Calculated properties

In experiments on IrGe (Pnma), the band gap is 0 eV (a metal, no gap).
Task: estimate the r2SCAN result for IrGe (space group P63/mmc).
Answer: theoretical band gap Eg 0.00 eV

Q: What does r2SCAN give for Ca2AgZn2 (space group C2/c)?
A: The lightness (L*) is 89, the a* (CIELAB colour) is -1, the CIELAB b* is 4 and the C*ab is 4.